First-principles data

Within DFT (r2SCAN), cubic boron nitride is found to have a formation energy of -1.32 eV/atom. Experiment gives it a formation enthalpy of -266.8 kJ/mol (cubic (c-BN), 298 K, fluorine combustion calorimetry).

Within DFT (r2SCAN), the (110) surface of sinoite (disilicon dinitride oxide) (14.1 Å thick layer) is found to have an ionization energy of 6.92 eV.

Within DFT (LDA), a neutral Al self-interstitial in ordered Ti$_2$In$_{0.5}$Al$_{0.5}$N in P$\bar{6}$m2 (32-site supercell) is found to have a density of states within about 0.4 eV of the Fermi level of 0.516 states/eV per atom.

L10 iron palladium was studied in AM05, where its density of states within about 0.2 eV of the Fermi level equals 0.722 states/eV per atom, its mean Fermi velocity equals 4.500 10⁵ m/s, its spin polarisation near the Fermi level equals -63.65 % and its largest spin moment on one atom equals 2.950 μB. Experimentally, it has an ordered moment of 3.01 μB (for Fe, extrapolated from room temperature to 0 K, by neutron diffraction).

Within DFT (LDA), ZrTiSi4 in Amm2 is found to have a density of states within about 0.2 eV of the Fermi level of 0.239 states/eV per atom.

The (11-20) surface of SnPbGe2 in R3m (8.9 Å film) was studied in PBE+D3(BJ), where its work function equals 4.23 eV.

Within DFT (PBEsol), a Zn-for-Al substitution in L12 yttrium trialuminide in Pm$\bar{3}$m (on 1 of 24 sublattice sites) is found to have a density of states within about 0.4 eV of the Fermi level of 0.302 states/eV per atom.

Within DFT (PBE), anatase-type zirconia(001) surface in I4$_1$/amd (16.2 Å thick layer) is found to have an ionization energy of 5.94 eV.